Simulation summary

| compound | space group | functional | bulk modulus [GPa] | measured |
|---|---|---|---|---|
| triphosphorus pentanitride | P21/c, #14 | r2SCAN | 105 | P3N5 (Imm2): bulk modulus 130.3 GPa (powder, high-pressure XRD) |
| TiAl2Mn5K3O16 | P1, #1 | r2SCAN+rVV10 | 77 | - |
| Y2MnFeO6 | P21/c | r2SCAN | 185 | - |
| Sc2MnFeRu2 | Ama2 | r2SCAN | 135 | - |
| IrNdPbLiO6 | P21, #4 | r2SCAN | 48 | - |
| V2AlO4 | P4122, #91 | r2SCAN+U | 201 | - |
| Ga6Fe6Mn | Immm, #71 | r2SCAN | 130 | - |
| RbK3Na2Al2H12 | P4/nmm | r2SCAN | 29 | - |
| Rh4FeLa2B4 | Fmmm, #69 | PBEsol | 190 | - |
| lithium gallate | I-42d, #122 | r2SCAN+rVV10 | 101 | - |
| AlZnAsTe | R3m, #160 | r2SCAN | 62 | - |
| AlB2-type titanium diboride | - | r2SCAN | 261 | bulk modulus 246 GPa (ceramic, average over several tests, plate impact tests) |
| CaLaCoRuO6 | P21 | r2SCAN+U | 159 | - |
| Cu2ZnMnAs2O8 | C2/m, #12 | r2SCAN | 130 | - |
| Ni4Co3MnGe4 | P-3m1, #164 | r2SCAN | 171 | - |
| Cd6TeSe5 | P3m1, #156 | r2SCAN+rVV10 | 52 | - |
| CoFe3La2Ge4 | C222, #21 | PBEsol | 124 | - |
| BiTlO4 | Fdd2, #43 | r2SCAN | 117 | - |
| CoFe14Ge | Cmmm, #65 | r2SCAN | 173 | - |
| CoSrF6 | R-3, #148 | r2SCAN | 53 | - |
| PtPdSc4 | Pmc21, #26 | r2SCAN | 89 | - |
| Fe2MnV3 | P4/mmm, #123 | r2SCAN | 115 | - |
| chromium(III) sulfide | R-3c, #167 | r2SCAN | 106 | - |
| ordered Mg0.2Hg0.8Se | I-4m2, #119 | r2SCAN+rVV10 | 50 | - |